Simulation summary

InGaAlN3 in Cc
functional: LDA
calculated band gap: 1.76 eV

PbSiP2 in P3m1, at 8 GPa
functional: LDA
lowest optical phonon at the zone centre (negative if imaginary): -31.59 cm⁻¹

ordered Sn₀.₅Si₀.₅O₂ in Cmmm
functional: LDA
lowest optical phonon at the zone centre (negative if imaginary): 134.5 cm⁻¹
mean electronic relative permittivity: 3.977

ordered Si₀.₁₂₅Ge₀.₈₇₅ in P4̄3m, +2% biaxial strain in the (110) plane
functional: PBE
calculated band gap: 0.00 eV

ordered ZnS₀.₂₅Se₀.₅Te₀.₂₅ in Amm2
functional: PBE+D3(BJ)
mean electron effective mass: 0.12 m_e

NaSr₂OsS₆ in Fm3̄m
functional: r2SCAN
calculated band gap: 0.00 eV

BaSrTi2O6 in Fm-3m, +2.4% biaxial strain in the (001) plane
functional: r2SCAN
remark: doubtful
hole mass (harmonic mean over directions): 1.200 m_e

ScNbO₄ in Cmmm, +1.2% biaxial strain in the (010) plane
functional: PBEsol
mean electron effective mass: 0.82 m_e

LiInO₂ in P4/nmm, -1.5% biaxial strain in the (001) plane
functional: PBE+D3(BJ)
remark: doubtful
static dielectric constant: 36.7

NbSi3C2Ge2 in Amm2
functional: PBEsol
volume: 15.6 Å³/atom

SrRuO₃ in Imma
functional: HSE06
calculated band gap: 0.00 eV
experimental value: SrRuO3 (Pnma): band gap 0 eV (a metal, no gap)

wurtzite ZnTe
functional: HSE03
calculated smallest direct gap: 2.119 eV
experimental value: ZnTe (P63mc): band gap 2.3 eV (nanostructure, micro-photoluminescence of single nanowires at room temperature)

GeBi₄Te₇ in P3̄m1
functional: rVV10
volume: 34.8 Å³/atom

ordered Hf₀.₂₅Zr₀.₇₅O₂ in Pm, +2.4% biaxial strain in the (001) plane, other dimensions held
functional: PBE
calculated band gap: 4.16 eV

Pd₂NiGe₂Si in P4̄m2, -1.2% biaxial strain in the (001) plane
functional: PBEsol
lattice constant a: 3.306 Å
lattice constant c: 7.846 Å
density: 8.614 g/cm³
mean distance to the nearest neighbour: 2.474 Å
shortest distance from Ge to its first shell of neighbours: 2.542 Å
longest distance from Ge to its first shell of neighbours: 2.938 Å

HfWO₅ in Pmc2₁
functional: r2SCAN
remark: doubtful: it includes the strain energy of another functional's geometry
formation energy: -2.80 eV/atom